InBr2 (indium dibromide) (Pnna, orthorhombic) by r2SCAN meta-GGA → a-axis length 7.982 Å, b lattice parameter 10.41 Å, unit cell dimension c 10.53 Å; vs measured: a = 7.976, b = 10.366, c = 10.388 Å (single crystal, single-crystal diffraction, on the paper's own axes)
BaInSr, (110) surface slab, ca. 14 Å thick by GGA-PBEsol → a-axis length 5.759 Å, b lattice parameter 8.144 Å, ⟨d_NN⟩ 3.448 Å, thickness d from the bottommost to the topmost atom 11.59 Å
NiV2O6 (nickel metavanadate) (Amm2, orthorhombic), point defect Ti_V (7-fold site), 1 out of 8 by GGA-PBEsol → a-axis length 5.170 Å, b lattice parameter 5.278 Å, unit cell dimension c 9.144 Å, average distance from the dopant site to its nearest neighbor 1.624 Å, relative change in volume per atom -0.933 %
Ga2PTi6 (P-62m, hexagonal), point defect Zr_Ti (12-fold site), 1 out of 18 by r2SCAN meta-GGA → a-axis length 6.988 Å, unit cell dimension c 3.440 Å, average bond length at the dopant site (12 nearest neighbors) 2.896 Å, relative change in volume per atom 1.688 %
Zr2S3Se, sheet by r2SCAN meta-GGA → a-axis length 3.721 Å, b lattice parameter 6.444 Å, thickness d from the bottommost to the topmost atom 3.036 Å
B2VW (Amm2, orthorhombic) by r2SCAN meta-GGA → a-axis length 3.029 Å, b lattice parameter 3.109 Å, unit cell dimension c 8.230 Å, mass density 10.99 g/cm^3, ⟨d_NN⟩ 2.052 Å, average bond length from B to its 2 closest atoms 1.826 Å
Fe4MnNi4Pd (P4mm, tetragonal) by GGA-PBEsol → a-axis length 2.543 Å, unit cell dimension c 17.66 Å
NbSe3TeW (P3m1, trigonal), point defect As_Te (site 2 of 2), 1 out of 6 by r2SCAN+rVV10 → a-axis length 3.429 Å, unit cell dimension c 26.43 Å, average bond length at the dopant site (3 nearest neighbors) 2.524 Å, relative change in volume per atom -1.081 %
ilmenite-type ZnTiO3 (R-3) by r2SCAN meta-GGA → a-axis length 5.071 Å, unit cell dimension c 13.87 Å; vs measured: a = 5.08, c = 13.933 Å (ilmenite)
AgAl3Ti (R3m, rhombohedral) by r2SCAN meta-GGA → a-axis length 2.890 Å, unit cell dimension c 33.98 Å
Cd3Hg2Te5 (Cm, monoclinic) by r2SCAN meta-GGA → a-axis length 15.38 Å, b lattice parameter 4.647 Å, unit cell dimension c 11.37 Å
AuGaMg6 (I4/mmm, tetragonal) by r2SCAN meta-GGA → a-axis length 4.893 Å, unit cell dimension c 13.36 Å, mass density 4.282 g/cm^3, ⟨d_NN⟩ 2.909 Å, closest atom–atom distance 2.866 Å